Computed values

compound  space group  system  theory  remark  result  experiment
tetragonal Sc12TiIn3  P4/mmm, tetragonal  -  DFT (LDA)  -  mean density of states in a window of roughly ±0.4 eV centred on EF 1.451 states/eV per atom  -
orthorhombic V2ZnHg3Ga2  Fmmm, orthorhombic  -  DFT-PBEsol  -  mean density of states in a window of roughly ±0.4 eV centred on EF 0.725 states/eV per atom; GH 50.72 GPa; Young's modulus (Voigt–Reuss–Hill average) 133.7 GPa; highest Γ-point phonon frequency of the simulation cell 226.6 1/cm; ΔH_mix relative to VZn2Ga (P4/mmm) and VHg2Ga (P4/mmm) 29.08 meV atom⁻¹; Poisson's ratio (Voigt–Reuss–Hill average) 0.318  -
Zr2AgIn  P4/mmm  -  DFT (LDA)  -  mean density of states in a window of roughly ±0.4 eV centred on EF 0.814 states/eV per atom  -
trigonal Mg3Y3PtGa2  P31m, trigonal  neutral antisite Y on the Mg sublattice (Y_Mg), 27-atom supercell  DFT-HSE06  -  mean density of states in a window of roughly ±0.4 eV centred on EF 0.493 states/eV per atom  -
tetragonal Sc2MnGe2  P4/mbm, tetragonal  substitutional Mo on the Mn site (Mo_Mn), on 1 of 6 sublattice sites  DFT-r2SCAN  not the ground state  mean density of states in a window of roughly ±0.4 eV centred on EF 0.563 states/eV per atom; spin polarisation in the vicinity of the Fermi level -2.02 %; total spin magnetic moment of the cell 17.14 μB; max. atomic spin moment ms 3.948 μB  -
trigonal La2RhPtP2  P3m1, trigonal  neutral Rh vacancy (V_Rh), 54-atom supercell  r2SCAN+SOC  -  mean density of states in a window of roughly ±0.4 eV centred on EF 0.379 states/eV per atom  -
InB3P2As2  Amm2  Cd substituting for In, 25% Cd  DFT-HSE06  -  mean density of states in a window of roughly ±0.4 eV centred on EF 0.069 states/eV per atom  -
WAl12  Im-3  -  LDA+SOC  -  mean density of states in a window of roughly ±0.4 eV centred on EF 0.342 states/eV per atom  -
tetragonal NaPdTl2F6  I4/mmm, tetragonal  substitutional Ge on the Tl site (Ge_Tl), on 1 of 6 sublattice sites  TM  doubtful: the average over energy may be far from the value at the Fermi level itself, and can even change the other way  mean density of states in a window of roughly ±0.4 eV centred on EF 0.219 states/eV per atom  -
tetragonal SrCa2Al  P4/mmm, tetragonal  -  BEEF-vdW  -  mean density of states in a window of roughly ±0.4 eV centred on EF 0.943 states/eV per atom  -
VRh3  Pm-3m  Fe substituting for V, 12.5% Fe  DFT-PBEsol  -  mean density of states in a window of roughly ±0.4 eV centred on EF 0.777 states/eV per atom; spin polarisation in the vicinity of the Fermi level 5.28 %; total spin magnetic moment of the cell 4.142 μB; max. atomic spin moment ms 3.114 μB  -
tetragonal SrMgIn3  I-4m2, tetragonal  substitutional Pb on the In site (Pb_In) (5-fold site), on 1 of 15 sublattice sites  r2SCAN+SOC  -  mean density of states in a window of roughly ±0.4 eV centred on EF 0.276 states/eV per atom  -
tetragonal Mn2Ga5  P4/mbm, tetragonal  -  HISS  -  mean density of states in a window of roughly ±0.4 eV centred on EF 0.300 states/eV per atom; spin polarisation in the vicinity of the Fermi level -8.03 %; max. atomic spin moment ms 3.969 μB  ordered moment 1.777 μB (for Mn, neutron diffraction)
L12 AuCu3  Pm-3m  Y substituting for Au, 1 in 8  DFT-HSE06  -  mean density of states in a window of roughly ±0.4 eV centred on EF 0.249 states/eV per atom  -
tetragonal La2YSb2  P4/mbm, tetragonal  substitutional Si on the Sb site (Si_Sb), on 1 of 16 sublattice sites  DFT-PBEsol  -  mean density of states in a window of roughly ±0.4 eV centred on EF 0.884 states/eV per atom  -
rhombohedral Sc8Si3Te4Se  R-3m, rhombohedral  neutral Te vacancy (V_Te) (site 1 of 2), 32-atom supercell  DFT-r2SCAN  -  mean density of states in a window of roughly ±0.4 eV centred on EF 0.389 states/eV per atom  -